DFT results

At the r2SCAN level, senarmontite (antimony(III) oxide) shows a lattice constant a of 11.296 Å. Experimentally, it has a = 11.15 Å (alpha, cubic senarmontite, 300 K, powder neutron diffraction).
At the revPBE level, wolframite-type magnesium molybdate (P2/c) (remark: of the electrons alone, at long wavelengths) shows a refractive index (RI) of 2.16 and a birefringence of 0.277. Experiment gives MgMoO4 (C2/m) a refractive index of 1.84 (powder, at 589 nm, greatest principal value, grain immersion in white light).
At the vdW-DF-cx level, β-manganese(II) sulfide shows a zone-center transverse-optic mode frequency ωTO of 300 1/cm.
According to LC-ωPBE, Nb3Se5Cl7 (P21/m) (on the r2SCAN+rVV10 structure) has a calculated band-gap energy of 7.0 eV. As measured, Nb3Se5Cl7 (P21/m) has a band gap of 1.49 eV (monoclinic, 300 K).
At the LDA level, LaRh (Cmcm) shows a lattice constant a of 3.898 Å, a lattice parameter b of 11.103 Å and a lattice parameter c of 4.059 Å.
According to MS2, LaAu (Pnma) has an average volume per atom of 27 A^3/atom.
At the HSE06 level, NbMn₂ (P6₃/mmc) shows an average volume per atom of 16 A^3/atom.
At the revPBE level, rocksalt strontium sulfide (remark: without LO-TO splitting) shows a highest optical phonon frequency at Γ of 162 1/cm. In experiments on SrS (Fm-3m), the zone-centre TO phonon is 194 cm⁻¹ (NaCl type).
At the PBE+D3 level, tungsten oxytetrachloride (WOCl₄) (I4) (remark: D3 may have made this false) shows a lattice constant a of 8.517 Å and a lattice parameter c of 3.927 Å. Experimentally, it has a = 8.48, c = 3.995 Å (crystal structure determination).
At the r2SCAN level, srebrodolskite (dicalcium ferrite) (remark: in its own antiferromagnetic order) shows a net spin moment of 0.0 Bohr magnetons per atom.
According to r2SCAN, gallium nitride (GaN) has an energy of cohesion of 4.47 eV per atom. When it is measured, the cohesive energy is 203 kcal/mol (heat of atomisation at 298 K).
According to RPBE, orthorhombic perovskite sodium magnesium fluoride has a lattice constant a of 5.673 Å, a lattice parameter b of 7.927 Å and a lattice parameter c of 5.538 Å. Measurements on it find a = 5.49, b = 7.668, c = 5.362 Å (diffraction, on the paper's own axes).